With DFT (PBEsol), we obtain for PtRhNiAl3 (space group I4/mmm) an energy of formation of -0.9 eV per atom.
Calculations on a neutral Se-on-Te antisite (next to 3 W) in W3MoSe5Te3 (space group P1) (24-atom cell, from the pure elements) with optB88-vdW (remark: doubtful: it includes the strain energy of another functional's geometry) yield a defect formation energy of -0.9 eV.
With r2SCAN meta-GGA, we obtain for a neutral H interstitial in IrNb<sub>2</sub>Si<sub>2</sub> (space group C2/m) (30 atoms per supercell, pure elements as reference) a defect formation energy of 0.1 eV.
Calculations on Al<sub>2</sub>Ga<sub>3</sub>P<sub>4</sub>Sb (space group Cm) with B3LYP (remark: doubtful: the result may owe much to the strain of another method's geometry) yield a calculated band gap of 0.6 eV.
With r2SCAN meta-GGA, we obtain for a Re-for-Mo substitution in Fe<sub>3</sub>MoHf<sub>2</sub> (space group R-3m) (sublattice concentration 1/4) (remark: not the ground state; doubtful) a substitution energy of -0.7 eV.
Calculations on Cu<sub>4</sub>Mg<sub>2</sub>Ca(100) (space group I4/mmm) (6.6 Å slab) with r2SCAN meta-GGA yield a mean distance to the nearest neighbour of 2.530 Å, a distance between the film's outermost nuclei of 5.317 Å and a shortest distance between two atoms of 2.352 Å.
With r2SCAN meta-GGA, we obtain for a neutral As-on-N antisite in In<sub>4</sub>NP<sub>2</sub>As (space group Pm) (32-atom supercell) a mean outward shift of the defect site's first shell of neighbours of 0.351 Å and a largest shift of a host atom of 0.396 Å.
With DFT-LDA, we obtain for a Rh substitutional in fcc copper (sublattice concentration 1/27) (remark: doubtful: it includes the strain energy of another functional's geometry) a substitution energy of 0.0 eV.
Calculations on the (110) surface of ZnGeN2 (space group I-42d) (6.4 Å film) with r2SCAN meta-GGA yield an ionization potential of 6.0 eV.
Calculations on a neutral Mo-on-Se antisite (site 7 of 8) in Ta2WMoSe8 (space group P1) (24-atom cell) with HSE06 hybrid DFT yield a density of states within about 0.4 eV of the Fermi level of 0.235 states/eV per atom.
Calculations on a Ge-for-P substitution (site 4 of 4) in GaIn<sub>2</sub>P<sub>3</sub> (space group Pmm2) (sublattice concentration 1/12) with r2SCAN meta-GGA yield a substitution energy of 1.7 eV.
With HSEsol, we obtain for Ni<sub>2</sub>As(111) (space group Fm-3m) (12.5 Å slab) (remark: doubtful: it includes the strain energy of another functional's geometry) a surface energy of 0.9 J/m².
With r2SCAN meta-GGA, we obtain for GaTi<sub>6</sub>C(11-20) (space group R-3) (3.9 Å slab) a density of states within about 0.2 eV of the Fermi level of 1.062 states/eV per atom.
Calculations on Co<sub>5</sub>Ir(10-10) (space group P-62m) (3.8 Å slab) with r2SCAN meta-GGA yield a density of states within about 0.2 eV of the Fermi level of 0.706 states/eV per atom, a spin polarisation near the Fermi level of -62.61 % and a largest spin moment on one atom of 2.225 μB.
With r2SCAN meta-GGA, we obtain for a Fe-for-Cu substitution in delafossite CuScO<sub>2</sub> (space group R-3m) (sublattice concentration 1/7) (remark: doubtful: the run may have ended in a false, metastable or unconverged electronic or spin state) a calculated widest gap near the Fermi level of 0.841 eV and a calculated gap between filled and empty levels of 0.000 eV. When undoped CuScO2 (3-layer polytype, R-3m) is measured, the optical gap is 3.88 eV (powder, UV-vis absorption spectra).
With r2SCAN meta-GGA, we obtain for Al<sub>3</sub>RhMg<sub>3</sub>Si<sub>2</sub>(10-10) (space group P-62m) (17.4 Å slab) a calculated band gap of 0.0 eV.
Calculations on InBa<sub>2</sub>O<sub>3</sub>Cl (space group P4/nmm) with HSE06 hybrid DFT yield a volume of 19 Å³ per atom.
Calculations on a neutral Pb self-interstitial in Pb<sub>7</sub>SSe<sub>2</sub>Te<sub>4</sub> (space group P1) (28 atoms per supercell, pure elements as reference) with HSE06 hybrid DFT (remark: doubtful: it includes the strain energy of another functional's geometry) yield a defect formation energy of 2.7 eV.
Calculations on PdNi<sub>2</sub>V<sub>4</sub> (space group Cmmm) with MACE-MPA-0 (machine-learned potential) yield a transverse speed of sound in a polycrystal of 3.164 km/s and an elastic Debye temperature of 448.1 K.
With HSE06 hybrid DFT, we obtain for Ba substituting for Sr in SrCu2B2O6 (space group I4/mcm) (1 in 4) (remark: not the ground state; doubtful: it includes the strain energy of another functional's geometry) a substitution energy of 0.1 eV.
With HSE06 hybrid DFT, we obtain for the (100) surface of Ir3Ni (space group I4/mmm) (3.7 Å film) a calculated band gap of 0.0 eV.
With r²SCAN+D3(BJ), we obtain for a neutral H interstitial in MgBa<sub>2</sub>SeO<sub>6</sub> (space group Fm-3m) (40-atom supercell) a net spin moment of the cell of 0.997 μB and a largest spin moment on one atom of 0.163 μB.
With HSE06 hybrid DFT, we obtain for AuPd<sub>2</sub>Hf(110) (space group P4/mmm) (9.7 Å slab) (remark: doubtful: it includes the strain energy of another functional's geometry) a surface energy of 1.4 J/m².
Calculations on Ru substituting for Fe in FeCo4 (space group P-3m1) (16.7% Ru) with DFT (PBEsol) yield a density of states within about 0.4 eV of the Fermi level of 1.264 states/eV per atom, a spin polarisation near the Fermi level of -17.37 %, a net spin moment of the cell of 45.18 μB and a largest spin moment on one atom of 2.186 μB.